## Ca1 K2 S4 Sn2 [C2/m, monoclinic], +1.2% biaxial strain in the (100) plane
DFT (r2SCAN) results
frequency of the lowest Γ-point optical mode (negative values denote imaginary frequencies): 42.90 1/cm

## Cu2 Mg1 Se4 Si1 [Pmn2₁, orthorhombic], +2.4% uniaxial strain along [010]
MACE-MPA-0 (machine-learned potential) results
V/N: 23 Å3/atom
experimental value: unstrained Cu2 Mg1 Se4 Si1 (Pmn21): volume 21.98 Å³/atom (293 K, diffraction)

## Cs2 Se4 Ta1 Tl1 [I4̄2m, tetragonal]
DFT (LDA) results
V/N: 34 Å3/atom

## Cl6 K2 Pb1 Sn1 [R3, rhombohedral]
DFT (r2SCAN) results
V/N: 33 Å3/atom